SCAN predicts that zinc blende InSb [F-43m] has a volume of 34.3 Å³ per atom. As measured, it has a volume of 34.12 Å³/atom (diffraction).
GGA-PBEsol predicts that Al2O3 [R3m] (+1.2% uniaxial strain along [0001]) has a volume of 9.1 Å³ per atom. Experimentally, unstrained Al2O3 (R-3c) has a volume of 8.47 Å³/atom (diffraction).
GGA-PBE predicts that NaP2BiSe6 [P21] ((001) biaxial strain, ε = +1%) has a volume of 27.1 Å³ per atom.
PET-MAD-S 1.6 (machine-learned potential) gives Sn2SbTaO6 [P4/mmm] (P = 8 GPa) a volume of 13.5 Å³ per atom.
MACE-MPA-0 (machine-learned potential) gives CdSnGe2O7 [C2] (uniaxial strain ∥ [100]: +2%) a volume of 13.5 Å³ per atom.
GGA-PBE predicts that RbAgCl2 [P-3m1] has a volume of 28.5 Å³ per atom.
LDA predicts that Sr3MgPtO6 [R-3c] has a volume of 13.0 Å³ per atom. Experiment gives Sr3MgPtO6 (R-3c) a volume of 13.56 Å³/atom (293 K, diffraction).
GGA-PBE predicts that Ta2ZnPb [Pmmm] has a volume of 19.1 Å³ per atom.
r2SCAN+D3(BJ) gives Hg3Bi2S2Cl8 [C2/m] a volume of 26.6 Å³ per atom. Measurements on it find a volume of 26.40 Å³/atom (293 K, diffraction).
MACE-MPA-0 (machine-learned potential) gives In2GaAl3As6 [Cm] a volume of 25.3 Å³ per atom.
GGA-PBEsol predicts that LiO [P42/mmc] has a volume of 10.4 Å³ per atom. As measured, LiO (P63/mmc) has a volume of 8.37 Å³/atom (diffraction).
MACE-MPA-0 (machine-learned potential) predicts that Ni3AuIn2 [P-3m1] has a volume of 15.1 Å³ per atom.